Computed values

B3LYP gives AlScO3 perovskite (biaxial ε_∥ = +2.4%, (001) plane) a calculated bandgap energy of 6.7 eV. TPSS gives TaTiC2 (space group P2/m, No. 10) a calculated bandgap energy of 0.0 eV. PBE0 gives ScLaB2S6 (space group R-3, No. 148) a calculated bandgap energy of 3.7 eV. Experimentally, MgTiO3 (R-3) has a band gap of 3.7 eV (298 K). DFT (LDA) predicts that MgTiO3 (space group I4/mcm) has a calculated bandgap energy of 2.0 eV. HSEsol predicts that ScGaN2 (space group P3m1) (at 5 GPa) has a calculated bandgap energy of 3.5 eV. As measured, TaYO4 (P2/c) has an optical gap of 5.1 eV (at an unstated temperature, from absorption and luminescence, on a powder). HSE06@PBE gives M'-TaYO4 (biaxial ε_∥ = -1%, (010) plane) a calculated bandgap energy of 6.0 eV. When ZnSe (P63mc) is measured, the band gap is 2.8 eV (wurtzite, 0 K, direct). DFT-PBE predicts that 2H-ZnSe has a calculated bandgap energy of 1.4 eV. r²SCAN+rVV10 predicts that LaAsO3 (space group P21/m, No. 11) has a calculated bandgap energy of 3.0 eV. DFT-PBE predicts that Zn7S5Se2 (space group R3m) has a calculated bandgap energy of 1.3 eV. WC gives Ti6BSn2 (space group P-62m, No. 189) a calculated bandgap energy of 0.0 eV. DFT-HSE06 predicts that GaIn3Te2Se2 (space group F222, No. 22) (+1% [001] uniaxial strain) has a calculated bandgap energy of 0.4 eV. Experiment gives TiO2 (Pbcn) a band gap of 3.18 eV (powder, nanostructure, valence-loss EELS and UV-VIS diffuse reflectance). DFT-PBEsol predicts that TiO2-II (space group Pbcn, No. 60) has a calculated bandgap energy of 2.6 eV. HSE06@PBE gives HfGe2SiO8 (space group P3, No. 143) (biaxial ε_∥ = +2.4%, (0001) plane) a calculated bandgap energy of 5.2 eV. WC gives Be3AlPBi2 (space group P-6m2) (at 2 GPa) a calculated bandgap energy of 0.0 eV. DFT-PBEsol predicts that GaScO3 (space group R32, No. 155) (biaxial ε_∥ = +2%, (0001) plane) has a calculated bandgap energy of 3.2 eV. HSE06@PBE gives AlInO3 (space group R3c, No. 161) (biaxial ε_∥ = +1%, (0001) plane) a calculated bandgap energy of 3.9 eV. DFT-PBE predicts that InNi6As (space group P4/mmm, No. 123) (biaxial ε_∥ = +1.2%, (100) plane) has a calculated bandgap energy of 0.0 eV. HSE06@PBE predicts that In4Te2SeS (space group Cm, No. 8) has a calculated bandgap energy of 0.8 eV. TPSS predicts that FeMn2CGa (space group P4/mmm, No. 123) has a calculated bandgap energy of 0.0 eV. HSE06@PBE gives BiBaNa (space group P-62m, No. 189) (+2.25% biaxial strain in (0001), no Poisson relaxation) a calculated bandgap energy of 0.8 eV. PBE0@PBE predicts that chalcopyrite BeSiN2 (space group I-42d) (+2.4% uniaxial strain along [001], other dimensions held) has a calculated bandgap energy of 5.5 eV. GW (G0W0 from PBE) predicts that PtTiSi (space group F-43m, No. 216) has a calculated bandgap energy of 1.3 eV. HSE06@PBE gives ZrHfBr4Cl4 (space group P2, No. 3) (+3% strain along the [100] axis, no transverse cell relaxation) a calculated bandgap energy of 4.4 eV. In the lab, LuLaO3 (Pnma) shows an optical gap of 5.6 eV (at an unstated temperature, on a single crystal). HSE06@PBE gives LuLaO3 (space group P3m1, No. 156) (biaxial ε_∥ = +1%, (0001) plane) a calculated bandgap energy of 5.9 eV.